When AgZn5Ga4 (space group R-3m) is calculated with SevenNet-l3i5 (machine-learned potential), the mean atomic volume is 17 Å3/atom.
We ran DFT-HSE06 on tetragonal Pd2Pt2Ba2P3 (space group No. 119) and found that its mean atomic volume is 20 Å3/atom.
We ran EAM (force field) on CoPdNi3 (space group Imm2) (+2.4% uniaxial strain along [001]) and found that its mean atomic volume is 12 Å3/atom.
When ScAuV2O7 (space group C2) is calculated with DFT-HSE06, the mean atomic volume is 14 Å3/atom.
We ran HSE12s on MgLa2NiIn (space group P4/mmm) and found that its mean atomic volume is 28 Å3/atom.
We ran PBEsol+D3 on AsSeBr (space group P63mc) and found that its mean atomic volume is 25 Å3/atom.
When TiPtNi2Si4 (space group Pm) (-1% uniaxial strain along [001]) is calculated with DFT-r2SCAN, the mean atomic volume is 14 Å3/atom.
We ran DFT-HSE06 on ZnH12TeO9 (space group R3) (at 3 GPa) and found that its mean atomic volume is 8 Å3/atom.
When alpha-gallium(III) oxide is calculated with PET-OMAD-S (machine-learned potential), the mean atomic volume is 10 Å3/atom. When Ga2O3 (C2/m) is measured, the volume is 10.44 Å³/atom (273 K, diffraction).
When magnesium metatitanate perovskite (space group No. 62) is calculated with rigid-ion Morse (force field), the mean atomic volume is 10 Å3/atom. Measurements on MgTiO3 (R-3) find a volume of 10.25 Å³/atom (diffraction).
When Ge3S2Te4 (space group P3m1) is calculated with rev-vdW-DF2, the mean atomic volume is 25 Å3/atom.
We ran SevenNet-l3i5 (machine-learned potential) on SbB2NAs2 (space group Imm2) and found that its mean atomic volume is 15 Å3/atom.
We ran DFT-HSE06 on monoclinic CrCsSb2S7 (space group No. 5) and found that its mean atomic volume is 32 Å3/atom.
When δ-SnAu is calculated with PET-OMAD-S (machine-learned potential), the mean atomic volume is 22 Å3/atom. Experimentally, SnAu (P63/mmc) has a volume of 22.35 Å³/atom (diffraction).
We ran DFT-r2SCAN on monoclinic Lu2Hf2O7 (lutetium hafnate) (space group No. 12) and found that its mean atomic volume is 16 Å3/atom.
We ran DFT-r2SCAN on monoclinic Cd2BeTe2Se (space group No. 8) and found that its mean atomic volume is 29 Å3/atom.
We ran DFT-r2SCAN on orthorhombic PdAg2Ba (space group No. 63) and found that its mean atomic volume is 25 Å3/atom.
When orthorhombic BiBa2Li2Sb (space group No. 74) (-2% biaxial strain in the (001) plane) is calculated with DFT-r2SCAN, the mean atomic volume is 31 Å3/atom.
When monoclinic C8H6S2 (space group No. 14) is calculated with r²SCAN+D3(BJ), the mean atomic volume is 11 Å3/atom. Experimentally, it has a volume of 11.85 Å³/atom (173 K, diffraction).
We ran rev-vdW-DF2 on rhombohedral SnAl2I6 (space group No. 146) and found that its mean atomic volume is 40 Å3/atom.
When cubic Ag7Co (space group No. 225) is calculated with DFT-HSE06 (remark: not the ground state), the mean atomic volume is 17 Å3/atom.
We ran DFT-PBEsol on trigonal ordered Rb0.5Na2.5As (space group No. 156) and found that its mean atomic volume is 28 Å3/atom.
When InGa4P4Sb (space group Imm2) is calculated with GFN1-xTB (tight binding), the mean atomic volume is 24 Å3/atom.
We ran DFT-PBEsol on ferberite (FeWO4) (space group P2/c) (+0.75% biaxial strain in the (001) plane) and found that its mean atomic volume is 11 Å3/atom. As measured, unstrained FeWO4 (P2/c) has a volume of 11.13 Å³/atom (diffraction).
When monoclinic CuLa4O7 (space group No. 12) (+1.6% uniaxial strain along [100]) is calculated with DFT-PBEsol, the mean atomic volume is 15 Å3/atom.
When tetragonal Ni2Pd2CoFe5 (space group No. 123) (-2% biaxial strain in the (001) plane) is calculated with DFT-HSE06 (remark: doubtful: the cell isn't fully relaxed), the mean atomic volume is 13 Å3/atom.
We ran DFT-PBEsol on cubic OsNiBa2O6 (space group No. 225) and found that its mean atomic volume is 13 Å3/atom. In experiments on OsNiBa2O6 (P-3m1), the volume is 13.36 Å³/atom (diffraction).
We ran DFT-PBEsol on trigonal Ga5InAsSb5 (space group No. 156) and found that its mean atomic volume is 29 Å3/atom.
When tetragonal Al2Co2RuFeTi2 (space group No. 115) is calculated with DFT-HSE06, the mean atomic volume is 12 Å3/atom.
We ran DFT-HSE06 on tetragonal MgBa2F6 (space group No. 139) and found that its mean atomic volume is 15 Å3/atom.
We ran PET-OMat-S (machine-learned potential) on tetragonal Cu2Mg2Sr (space group No. 139) and found that its mean atomic volume is 22 Å3/atom.
When orthorhombic ZnCs2Si (space group No. 63) (-2% biaxial strain in the (001) plane) is calculated with PET-MAD-S 1.6 (machine-learned potential), the mean atomic volume is 37 Å3/atom.